DFT results

When Pb2AlNbO6 [I4/m, no. 87] is calculated with Hartree-Fock, the θD from the mean sound velocity is 495.9 K. We ran PBEsol on MgHg2ZnSe4 [R3m, no. 160] (under uniaxial strain of +0.8% in the [0001] direction) and found that its average volume per atom is 26.5 A^3/atom. When Ta2Nb3TiC6 [P3m1] is calculated with HSEsol, the density of electronic states g(E) within roughly 0.4 eV on either side of the Fermi level is 0.275 states/eV per atom. In the lab, Ba2ScSbO6 (Fm-3m) shows a band gap of 4.2 eV (powder, diffuse reflectance). When Ba2ScSbO6 [Fm-3m] is calculated with PBEsol, the calculated band gap is 3.54 eV. When Cu2AlInW4O16 [C2, no. 5] is calculated with PET-MAD-S 1.6 (machine-learned potential), the vt (polycrystal) is 2.568 km s⁻¹ and the θD from the mean sound velocity is 384.0 K. We ran r2SCANh on CaNbSbO6 [Cm, no. 8] (remark: doubtful: it includes the strain energy of another functional's geometry) and found that its enthalpy of mixing ΔH_mix from the C2/m end members CaNb2O6 and CaSb2O6 is 20.78 meV/atom. We ran r2SCAN on NaTl-type LiAl (+2.25% biaxial strain parallel to (110), zero out-of-plane strain) and found that its density of electronic states g(E) within roughly 0.2 eV on either side of the Fermi level is 0.155 states/eV per atom, its Fermi-surface average of vF is 5.439 10⁵ m/s, its direction-averaged ωp is 2.637 eV, its orientationally averaged ρλ figure of merit is 42.19 10⁻¹⁶ Ω m², its strain energy is 6.376 meV/atom and its mean in-plane stress (negative in compression) is 2.713 GPa. When ZrMoN2 [Amm2, no. 38] is calculated with HSE06, the density of electronic states g(E) within roughly 0.2 eV on either side of the Fermi level is 0.169 states/eV per atom.